When ordered In0.5Ga0.5N (Cm, #8) (-3% strain applied along the [001] axis) is calculated with PET-OMat-S (machine-learned potential), the energy relative to the unstrained cell is 8.920 meV/atom and the uniaxial stress, positive in tension is -6.743 GPa.
Experiment gives ScGa3 (Pm-3m) a volume of 17.17 Å³/atom (diffraction). When L12 ScGa3 (Pm-3m) is calculated with DFT-PBE, the volume is 17.5 Å³ per atom.
We ran PBE0@PBE on HfWO5 (Pmn21, #31) (+0.5% biaxial strain parallel to (010)) and found that its calculated smallest direct gap is 3.049 eV.
We ran SevenNet-0 (machine-learned potential) on ordered Si0.5Ge0.25Sn0.25 (Cm, #8) (-1% biaxial strain parallel to (001)) and found that its volume is 24.3 Å³ per atom.